First-principles data

We ran LDA on Rb2ZnGeS4 (I-42m) and found that its volume is 23.2 Å³ per atom.
We ran r2SCAN on MgZr3N4 (I4/mmm) and found that its volume is 11.7 Å³ per atom.
When Ba3CoO6 (C2/m) is calculated with optB86b-vdW, the magnetic moment is 0.30 μB per atom.
We ran PBEsol on NaAgLiRhH6 (P3m1) and found that its formation energy is -0.24 eV per atom.
We ran r2SCAN on Al2C3N6 (R-3c) and found that its volume is 10.6 Å³ per atom.
When Ca2LaTaO6 (C2/m) (shear strain of +1.12% between the [100] and [010] directions) is calculated with PBEsol, the lowest optical phonon at the zone centre (negative if imaginary) is -38.75 cm⁻¹, the mean electronic relative permittivity is 4.511 and the long-wavelength refractive index (mean over directions) is 2.124.
We ran PBEsol on SnZrSi2O7 (C2) and found that its volume is 12.8 Å³ per atom.
When Pd6HfSn (Fm-3m) is calculated with TM, the volume is 15.6 Å³ per atom.
When CrAlS3 (Cmc21) (using the CrAlSe3 cell parameters) is calculated with r²SCAN+rVV10, the largest spin moment on one atom is 3.002 μB.
When Mo3Ir (Pm-3n) (-2% uniaxial strain along [111]) is calculated with r2SCAN, the volume is 15.2 Å³ per atom.
We ran r2SCAN on In4GaNAs4 (I-4) and found that its lattice constant a is 9.127 Å, its lattice constant c is 5.810 Å, its density is 5.783 g/cm³ and its mean distance to the nearest neighbour is 2.322 Å.
We ran r²SCAN+D3(BJ) on Pt2S3Te (P3m1) (+3% biaxial strain in (0001), no Poisson relaxation) and found that its lowest optical phonon at the zone centre (negative if imaginary) is 29.45 cm⁻¹.
When paraguanajuatite (bismuth selenide) (uniaxially strained by -1.2% along [11-20]) is calculated with r²SCAN+D3(BJ), the lattice constant c is 29.41 Å, the density is 7.532 g/cm³, the mean distance to the nearest neighbour is 2.889 Å, the shortest distance from Bi to its first shell of neighbours is 2.844 Å, the longest distance from Bi to its first shell of neighbours is 3.072 Å and the mean transverse strain is 0.387 %. Experiment gives unstrained Bi2Se3 (R-3m) a = 4.14, c = 28.59 Å. Experiment gives unstrained Bi2Se3 (tetradymite, R-3m) a density of 7.51 g/cm³.
We ran optB88-vdW on Mg3BN3 (magnesium boron nitride) (P4/mmm) (-0.8% (001) biaxial strain) and found that its volume is 10.9 Å³ per atom. In the lab, unstrained Mg3BN3 (P63/mmc) shows a volume of 12.46 Å³/atom (diffraction).
When Al5P2As2Sb (Imm2) is calculated with PET-OMAD-S (machine-learned potential), the volume is 23.0 Å³ per atom.
We ran PBEsol on TiZrCrRu (P4mm) and found that its volume is 15.3 Å³ per atom.
We ran PET-MAD-S 1.6 (machine-learned potential) on Ba2Mg2SeS3 (Pmm2) and found that its shear modulus (Hill average) is 26.66 GPa, its Young's modulus (Hill average) is 67.88 GPa, its highest zone-centre vibration of the computed cell is 339.8 cm⁻¹, its energy of mixing from BaMgS2 and BaMgSe2 in the Pmmn structure is -10.84 meV/atom, its Poisson's ratio (Hill average) is 0.273 and its longitudinal speed of sound in a polycrystal is 4.659 km/s.
We ran HSE06 on BaTaN3 (Cmcm) and found that its theoretical band gap is 1.02 eV.
When NaAlH2 (Cmcm) is calculated with PBEsol, the volume is 15.3 Å³ per atom.
When FeTe (Fm-3m) is calculated with AM05 (remark: not the ground state), the magnetic moment is 1.44 μB per atom.
We ran DD-RSH-CAM on 3R-MoSe2 (R3m) and found that its theoretical smallest direct gap is 2.027 eV. Experimentally, MoSe2 (P63/mmc) has a smallest direct gap of 1.42 eV (bulk).
When ScMoN3 (Ama2) is calculated with HSE06, the theoretical smallest direct gap is 2.295 eV.
When Ta4Nb3 (R-3m) is calculated with r2SCAN, the density of states within about 0.2 eV of the Fermi level is 1.311 states/eV per atom.
We ran r2SCAN on AlNiF6 (R-3) (on the lattice of CrNiF6) (remark: without LO-TO splitting) and found that its highest zone-center phonon is 634 cm⁻¹.